Crystal & Symmetry & measured & Theory & Atomic volume [Å³/atom] \\
\hline
Zr3RuCu2 & P-3m1 & - & r²SCAN & 17.3 \\
ZrSi2 & Cmmm & ZrSi2 (Cmcm): volume = 16.71 Å³/atom (diffraction) & r²SCAN & 17.0 \\
Sc2Ni12Ge7 & P-6 & - & r²SCAN & 13.0 \\
Rb2LiNdB2O6 & Pbcm & volume = 14.55 Å³/atom (296 K, diffraction) & r²SCAN & 14.6 \\
Mn2TlRb3Cl9 & P-3m1 & - & r2SCAN+U+rVV10 & 27.6 \\
Pd2IrTi3 & P4/mmm & - & r²SCAN & 15.3 \\
AlS & P6_3/mmc & - & r2SCAN+rVV10 & 21.9 \\
Pt3RuCa2Si4 & P-4m2 & - & r²SCAN & 17.1 \\
CaY3Cu4 & R-3m & - & r²SCAN & 20.9 \\
(H3O)K2UO2(C2O4)2(HSeO3)·H2O & P-1 & - & r2SCAN+U & 13.1 \\
AuPdBa5 & C2/c & - & r²SCAN & 50.6 \\
K2SrInCl5 & Cmc21 & - & r2SCAN+rVV10 & 33.6 \\
Tl2SeBr2Cl4 & I4/m & - & r2SCAN+rVV10 & 27.5 \\
ScPdSi & Pnma & - & r²SCAN & 16.5 \\
C12H18Au2CuN6 & P2_1 & - & r2SCAN+rVV10 & 10.4 \\
Al5PdRhSr & Imm2 & - & r²SCAN & 18.8 \\